Calculated properties

RPBE gives rutile MnF2 in P42/mnm an isotropic shear modulus of 26.3 GPa, an isotropic Young's modulus of 70.3 GPa, an isotropic Poisson's ratio of 0.338, an elastic constant C11 of 84.8 GPa, an elastic constant C12 of 60.4 GPa and an elastic constant C13 of 58.8 GPa. In experiments on MnF2 (P42/mnm), the shear modulus is 29.99 GPa (rutile, 293 K, Hill average of single-crystal constants, pulse ultrasonic), the Poisson's ratio is 0.343 (rutile, 298 K, Hill average from single-crystal elastic constants, resonance), the C11 is 103 GPa (rutile, single crystal, ultrasonic light diffraction), the C12 is 81.6 GPa (rutile, single crystal, ultrasonic light diffraction) and the C13 is 70.7 GPa (rutile, single crystal, 300 K, ultrasonic velocity).
BLYP predicts that EuZnGeS4 in Fddd has a lattice constant a of 12.558 Å, a lattice constant b of 21.036 Å and a lattice constant c of 21.177 Å. When it is measured, a = 12.234, b = 20.398, c = 20.682 Å (296 K, diffraction, on the paper's own axes).
PBE0 gives ScCl3 in R-3 a calculated least direct gap of 6.27 eV.
HSE06 gives CeWO4Cl in Pc a calculated least direct gap of 3.07 eV.
r2SCAN predicts that cubanite (CuFe2S3) in Pnma has a volume of 18.4 Å³ per atom. Experiment gives it a volume of 18.65 Å³/atom (diffraction).
MS2 gives full-Heusler Co2FeGe a spin moment of Co of 1.50 μB and a spin moment of Fe of 3.01 μB. Experiment gives Co2FeGe (Fm-3m) an ordered moment of 2.56 μB (for Fe, 5 K, powder neutron diffraction).
r2SCANh gives CsCl-type FeAl a formation energy of -0.18 eV per atom. In experiments on it, the formation enthalpy is -50 kJ/mol (thermochemical measurement).
PBEsol gives 1T-TiSe2 a formation energy of -1.14 eV per atom.
PBEsol predicts that Rb2Zn3(SeO3)4 in P21/c has a calculated least direct gap of 4.12 eV.
HSE06 with spin-orbit coupling predicts that cubic CsSnCl3 in Pm-3m (geometry: r2SCAN-rVV10) has a calculated band gap of 0.78 eV. In experiments on it, the band gap is 2.83 eV (cubic perovskite, powder, 300 K, UV-visible diffuse reflectance).
PBE0 gives CaPtO3 in Cmcm a bulk modulus of 171 GPa.
PBE0 predicts that calcite-type FeCO3 has an isotropic shear modulus of 43.8 GPa, an isotropic Young's modulus of 117 GPa, an isotropic Poisson's ratio of 0.336, an elastic constant C11 of 217 GPa, an elastic constant C12 of 117 GPa and an elastic constant C13 of 75.7 GPa. Experiment gives it a shear modulus of 51 GPa (siderite), a Poisson's ratio of 0.32 (siderite, isotropic polycrystal average), a C11 of 229 GPa (by Brillouin spectroscopy), a C12 of 112 GPa (by Brillouin spectroscopy) and a C13 of 75 GPa (by Brillouin spectroscopy). Experiment gives FeCO3 (siderite, R-3c) a Young's modulus of 125 GPa (film, 298 K, average, polycrystalline corrosion scale grown on carbon steel, Vickers micro-indentation).
revPBE predicts that perovskite KMgF3 in Pm-3m has a lattice constant a of 4.121 Å. Experimentally, KMgF3 (Pm-3m) has a = 4.01 Å (perovskite, cubic or pseudocubic cell).
HSE06+D3 predicts that cubic perovskite LiBaF3 has a formation energy of -3.75 eV per atom.
optB86b-vdW predicts that AlN has a formation energy of -1.58 eV per atom. Experiment gives AlN (P63mc) a formation enthalpy of -318 kJ/mol (298.15 K).
optB86b-vdW gives rock-salt LuN a volume of 13.2 Å³ per atom. When it is measured, the volume is 13.53 Å³/atom (diffraction).
vdW-DF-cx gives RuO2 in Pa-3 an elastic constant C33 of 493 GPa, an elastic constant C44 of 170 GPa and an elastic constant C66 of 170 GPa. Experimentally, RuO2 (Pa-3) has a C44 of 144 GPa (Brillouin scattering).
HSEsol predicts that tetrahedrite Cu12Sb4S13 has a lattice constant a of 10.249 Å. When Cu12Sb4S13 (I-43m) is measured, a = 10.327 Å (tetrahedrite, 298 K, X-ray diffraction).
r2SCAN+D4, with HSE06's ε∞ gives HoFeO3 in Pnma a static dielectric constant of 27.6.
PBEsol predicts that AuSe in C2/m has a formation energy of -0.05 eV per atom. When it is measured, the formation enthalpy is -9.008 kJ/mol.
r2SCAN+D3 predicts that Mg3Cd in P63/mmc has a lattice constant a of 6.234 Å and a lattice constant c of 4.939 Å. Measurements on it find a = 6.306, c = 5.08 Å (DO19).
r2SCAN gives WTe2 in Pmn21 a calculated band gap of 0.00 eV. As measured, WTe2 (1T' monolayer, Pmn21) has a band gap of 0.06 eV (monolayer, film, doped, ARPES).
rev-vdW-DF2 gives fct FePt a volume of 13.7 Å³ per atom. In experiments on it, the volume is 13.70 Å³/atom (diffraction).
HSE06 predicts that phenakite-type Li2BeF4 has a calculated band gap of 9.96 eV.